Simulation summary

intermetallic TiFe₂Pd (space group P4mm) by SCAN (remark: doubtful) -> total magnetic moment per atom 1.16 Bohr magnetons per atom
KSrZrNbO6 (space group P4/nmm) by HSE06@PBE -> calculated E_gap 2.99 eV
GeSi₃ (space group R3m), (0001) in-plane biaxial strain of +2% by DFT (LDA) (remark: without LO-TO splitting) -> highest phonon wavenumber at q = 0 (without LO–TO splitting) 485 cm-1; vs observed: Si0.75Ge0.25 (diamond-type random alloy, Fd-3m): highest zone-centre phonon = 502 cm⁻¹ (film, 300 K, Raman scattering)
intermetallic AuCu₅Sn₆ (space group P3̄m1) by DFT (PBEsol) -> cell volume per atom 19.0 Å3/atom
Li₂BaTa₂O₇ (lithium barium tantalum oxide) (space group I4/mmm), uniaxial ε_[110] = +1.5%, ε_⊥ = 0 by SCAN -> conduction-band effective mass 0.45 m_e
MgTiO₃ (magnesium titanium oxide) (space group P4mm) by GW (G₀W₀@PBE) -> calculated E_gap 4.67 eV; vs observed: MgTiO3 (geikielite, R-3): band gap = 3.7 eV
WMoS4 (space group P-6m2), +2% uniaxial strain along [11-20] by PBE+D3(BJ) (remark: without LO-TO splitting) -> highest phonon wavenumber at q = 0 (without LO–TO splitting) 464 cm-1
AlB₃N₄ (space group Imm2), 1.5 GPa by PBE+D3(BJ) -> cell volume per atom 9.8 Å3/atom